Simulation summary

| formula | space group | case | measured | method | remark | volume [Å³/atom] |
|---|---|---|---|---|---|---|
| Ta2V3Co | #166 | - | - | DFT-LDA | - | 14 |
| InBNP | #156 | 7.5 GPa | - | LAK | - | 14 |
| Ti3Pd5 | #123 | - | - | EAM (force field) | doubtful: it relaxed to a cell whose proportions differ from the given one's by over 8% | 16 |
| BaAuSi3 | #107 | - | - | AM05 | - | 20 |
| Ga2ZnSnN4 | #6 | - | - | GGA-PBEsol | - | 12 |
| TaSi5C4Ge2 | P3m1 | - | - | HSEsol | - | 13 |
| TiGeSi2O8 | #71 | +1.6% isotropic strain within the (001) plane | - | r2SCAN+D3(BJ) | - | 9 |
| MgCd3Zn2Se6 | #156 | +0.8% isotropic strain within the (11-20) plane | - | PET-OMat-S (machine-learned potential) | - | 28 |
| KZnAs | #129 | - | KZnAs (P63/mmc): volume = 26.43 Å³/atom (diffraction) | r2SCAN meta-GGA | - | 24 |
| PbTaF6 | R-3 | - | - | GGA-PBEsol | - | 19 |
| GaBr2I | #2 | 2 GPa | - | DFT-LDA | - | 29 |
| YLu2F3Br6 | #12 | - | - | rev-vdW-DF2 | - | 28 |
| BaYZn | #123 | - | - | PET-MAD-S 1.6 (machine-learned potential) | - | 33 |
| Y2AlN3 | #71 | - | - | optB88-vdW | - | 13 |
| Hf4RuAlC2 | P-6m2 | - | - | r2SCAN+SOC | - | 16 |
| TaNi5 | #189 | uniaxial [0001] strain of -4.5% | - | GGA-PBEsol | - | 11 |
| Ba4N2HI | R-3m | +1.5% uniaxial strain along [0001] | - | AM05 | - | 28 |
| PtCo2Al | I-4m2 | - | - | EAM (force field) | - | 13 |
| AsSb3Se2Te4 | R3m | - | - | rVV10 | - | 31 |
| CaCu3Ge | P4mm | - | - | HSE06 hybrid DFT | - | 18 |
| BaAu4ZnIn | I-4m2 | - | - | HSE06 hybrid DFT | - | 21 |
| TeO3 | R-3c | - | volume = 11.35 Å³/atom (diffraction) | AM05+SOC | - | 12 |
| LiSb3O4Cl2 | #38 | +3% isotropic strain within the (100) plane | - | GGA-PBEsol | - | 17 |
| HgCd3Te4 | #121 | - | - | r2SCAN meta-GGA | - | 35 |